Computed values

formula & symmetry & system & method & remark & result & experiment \\
\hline
MgGeN2 & P3m1 & at 8 GPa & GGA-PBEsol & without LO-TO splitting & highest optical phonon frequency at Γ 851 cm-1 & - \\
SnSi2Ge3 & I-4m2 & +1.5% biaxial strain in the (001) plane, other dimensions held & GFN1-xTB (tight binding) & - & energy difference ΔE with respect to the unstrained lattice 5.366 meV atom⁻¹; average in-plane normal stress (+ tensile, − compressive) 2.244 GPa & - \\
BaSb$_2$O$_6$ & P$\bar{3}$1m & at the lattice parameters of SrSb$_2$O$_6$ & GGA-PBE & - & ⟨d$_{NN}$⟩ 2.076 Å; mean Ba-site bond distance (CN = 6) 2.622 Å & - \\
HfTi2VN4 & P2/m & - & PET-OMat-S (machine-learned potential) & - & volume per atom 10.0 Å^3/atom & - \\
SrBaDySbO$_6$ & F$\bar{4}$3m & - & r²SCAN & - & DOS within ~0.2 eV of E$_F$ 0.670 states/eV per atom; electron spin polarization in an energy window around E$_F$ -100 %; largest atomic spin magnetic moment 4.828 Bohr magnetons & - \\
GaSe & - & 2D slab, biaxial strain ε$_∥$ = -1% & r²SCAN & - & ionization potential (IP) 6.10 eV & - \\
ScSbSe2Te & - & sheet & TPSS & - & computed smallest direct gap 0.614 eV & - \\
AlCu$_2$InO$_4$ & P2/m & at the lattice parameters of ScCu$_2$InO$_4$ & GGA-PBE & doubtful & hole conductivity effective mass (directional harmonic mean) 1.538 m0 & - \\
BaNbAg$_2$Sb$_4$ & P4mm & - & PET-OMAD-S (machine-learned potential) & - & lowest optical phonon frequency at Γ (imaginary shown as negative) 38.62 cm-1 & - \\
WMo3C4 & P63/mmc & +2.4% biaxial strain in the (0001) plane & r²SCAN & - & relative change in the (0001) interplanar spacing -1.262 % & - \\
InGaAlP3 & P3m1 & - & GGA-PBEsol & without LO-TO splitting & highest optical phonon frequency at Γ 435 cm-1 & - \\
Pt$_2$In$_3$ & P$\bar{3}$m1 & - & GGA-PBE & doubtful & ρ 11.74 g cm⁻³ & - \\
wurtzite CdTe & P6$_3$mc & - & SevenNet-l3i5 (machine-learned potential) & - & bulk modulus B 37 GPa & CdTe (4-coordinated): bulk modulus 42 GPa \\
In$_2$AsSb & P$\bar{4}$m2 & - & GGA-PBE & - & ρ 5.364 g cm⁻³; ⟨d$_{NN}$⟩ 2.763 Å; lattice constant a 4.543 Å; c 12.79 Å; mean In-site bond distance (CN = 4) 2.779 Å & - \\
Ga2GeSiO7 & Cm & - & SevenNet-0+D3(BJ) (machine-learned potential) & - & E$_{form}$ -2.10 eV/atom & - \\
TiSn3O8 & Immm & -4.5% uniaxial strain along [100] & PET-MAD-S 1.6 (machine-learned potential) & - & lowest optical phonon frequency at Γ (imaginary shown as negative) 81.81 cm-1 & - \\
Pt$_3$GeSi & Cmcm & biaxially strained by -1% in the (001) plane & r²SCAN & - & lattice constant a 3.233 Å; b 12.18 Å; c 7.813 Å; ρ 14.81 g cm⁻³; ⟨d$_{NN}$⟩ 2.527 Å; shortest bond length from Ge to its first coordination sphere 2.547 Å & - \\
IrCu & P$\bar{6}$m2 & biaxially strained by +2.25% in the (0001) plane, cell otherwise fixed & PET-OMat-S (machine-learned potential) & without LO-TO splitting & highest optical phonon frequency at Γ 223 cm-1 & - \\
LuH2 & Fm-3m & on the lattice of LaH2 & DFT-LDA & - & elastic stiffness constant C$_{44}$ 27.00 GPa; Poisson's ratio (Voigt–Reuss–Hill average) -0.094; v$_L$ (polycrystal) 2.738 km/s; transverse wave speed c$_T$ in a polycrystalline solid 2.018 km/s; Debye temperature (elastic) 266.5 K & - \\
InGe$_2$TaO$_6$ & Fm$\bar{3}$m & - & MACE-MPA-0 (machine-learned potential) & without LO-TO splitting & highest optical phonon frequency at Γ 873 cm-1 & - \\
CoNi$_3$Si$_8$ & Pm$\bar{3}$m & biaxially strained by +0.5% in the (001) plane & GGA-PBE & - & ρ 4.806 g cm⁻³; ⟨d$_{NN}$⟩ 2.333 Å; shortest bond length from Si to its first coordination sphere 2.326 Å; longest Si bond length in the first coordination shell 2.352 Å; relative change in the (001) interplanar spacing -0.529 % & - \\
Al7As4Sb3 & R3m & +0.5% biaxial strain in the (0001) plane & GGA-PBE & - & CBM effective mass 0.09 m0 & - \\
Co2Si-type Ni$_2$Ge & - & - & GGA-PBE & - & DOS within ~0.4 eV of E$_F$ 0.494 states/eV per atom & - \\
Li2PdH4 & I4/mmm & - & r²SCAN & - & hole conductivity effective mass (directional harmonic mean) 1.409 m0 & - \\
wurtzite BP & P6$_3$mc & P = 10 GPa & WC & - & lowest optical phonon frequency at Γ (imaginary shown as negative) 202.6 cm-1 & - \\
La2FeAlO6 & P4/mmm & - & GGA-PBE & doubtful: it includes the strain energy of another functional's geometry & E$_{form}$ -2.96 eV/atom & - \\
cubic SrZrO$_3$ & - & - & GGA-PBEsol & - & volume per atom 14.0 Å^3/atom & SrZrO3 (Pnma): volume 13.79 Å³/atom (diffraction) \\
Ge$_2$V$_2$Te$_5$ & P$\bar{3}$m1 & - & DFT-LDA & doubtful: it includes the strain energy of another functional's geometry & E$_{form}$ 0.00 eV/atom & - \\
4H-SiC & - & uniaxial strain ε = +1.6% along [1$\bar{1}$00] & MACE-MPA-0 (machine-learned potential) & - & volume per atom 10.7 Å^3/atom & unstrained SiC (24-layer polytype, R3m): volume 10.37 Å³/atom (diffraction) \\
Ge$_3$C & P3m1 & - & PET-OMAD-S (machine-learned potential) & - & bulk modulus B 96 GPa & - \\
ReMoO$_6$ & P4/mmm & uniaxial strain ε = -2% along [100] & MACE-MPA-0 (machine-learned potential) & - & energy difference ΔE with respect to the unstrained lattice 9.723 meV atom⁻¹; uniaxial stress (+ tensile, − compressive) -11.55 GPa & - \\
Ga$_5$P$_3$As$_2$ & R3m & - & GFN1-xTB (tight binding) & - & volume per atom 23.0 Å^3/atom & - \\